Compound & Space group & Case & Method & Remark & Result & experiment \\
\hline
CdMg2ZnO4 & Pm & +3.38% shear strain between [010] and [001] & PBEsol & - & mean distance to the nearest neighbour 1.989 Å; shortest distance from O to its first shell of neighbours 1.929 Å; longest distance from O to its first shell of neighbours 2.213 Å & - \\
Ba₂HfO₄ & I4/mmm & - & PBE & without LO-TO splitting & highest zone-center phonon frequency 523 cm⁻¹ & - \\
ZrTiS₄ & P-3m1 & +2% biaxial strain in the (0001) plane & PBE+D3(BJ) & - & lattice constant a 3.578 Å; lattice constant c 11.11 Å; density 3.605 g/cm³; mean distance to the nearest neighbour 2.502 Å; shortest distance from Zr to its first shell of neighbours 2.544 Å; longest distance from Zr to its first shell of neighbours 2.544 Å & - \\
MoWS₄ & P-6m2 & - & PBE+D3(BJ) & - & calculated smallest direct gap 1.545 eV & MoWS4 (alloy, P63/mmc): smallest direct gap 1.92 eV (80 K, reflectance) \\
TaWTe₄ & P-6m2 & - & r2SCAN+rVV10 & - & density of states within about 0.2 eV of the Fermi level 0.480 states/eV per atom & - \\
HfFe₃ & R-3m & - & LDA & - & net magnetic moment 1.44 μB per atom & - \\
LaWAs₃ & R-3c & - & PET-OMat-S (machine-learned potential) & - & lowest optical phonon at the zone centre (negative if imaginary) -78.87 cm⁻¹ & - \\
6H-BaTiO₃ & - & -1% biaxial strain in the (0001) plane & PBE & - & lattice constant a 5.717 Å; lattice constant c 14.15 Å; density 5.803 g/cm³; mean distance to the nearest neighbour 2.150 Å; shortest distance from O to its first shell of neighbours 1.963 Å; longest distance from O to its first shell of neighbours 2.008 Å & unstrained BaTiO3 (hexagonal, P63/mmc): a = 5.735, c = 14.05 Å, density 5.806 g/cm³ \\
Ag₂CoO₂ & R-3m & - & RPBE & - & net magnetic moment 0.04 μB per atom & - \\
wurtzite AlSb & - & - & HSE06 & - & calculated smallest direct gap 1.486 eV & AlSb (F-43m): smallest direct gap 2.22 eV (300 K, optical) \\
TiBrCl & Fddd & - & PET-OMat-S (machine-learned potential) & - & highest zone-centre vibration of the computed cell 221.0 cm⁻¹; energy relative to the P4/nmm order -1.475 meV/atom & - \\
AuInSe₂ & P3m1 & - & PBE & doubtful & mean Fermi velocity 3.274 10⁵ m/s & - \\